PtCu$_{4}$(001) surface (space group I4/m, no. 87), d$_{slab}$ = 7.4 Å | r2SCAN (remark: doubtful: the k-mesh, or the interpolation on it, may be too coarse) | work function 4.78 eV
CoSe2 (space group Fd-3m), (001) surface, 4.8 Å film | r2SCAN | work function 5.06 eV
RuCo4Ni3 (space group Pmm2), (110) surface, 10.1 Å film | PBEsol | work function 5.17 eV
CoPdAs6 (space group C2/m), (110) surface, 8.9 Å film | LDA | work function 4.98 eV
Pd (space group Fm-3m), (111) surface, 8.9 Å film | r²SCAN+rVV10 | work function 5.37 eV; vs lab value: work function = 5.55 eV ((111) face)
MnFe$_{4}$(010) surface (space group Fmmm, no. 69), d$_{slab}$ = 3.9 Å | AM05 (remark: doubtful) | work function 4.60 eV
MgSc$_{2}$Ir(110) surface (space group P4/mmm, no. 123), d$_{slab}$ = 8.8 Å | PBEsol | work function 3.62 eV
PtAg$_{2}$(10$\bar{1}$1) surface (space group P$\bar{3}$m1, no. 164), d$_{slab}$ = 6.9 Å | MGGAC | work function 4.58 eV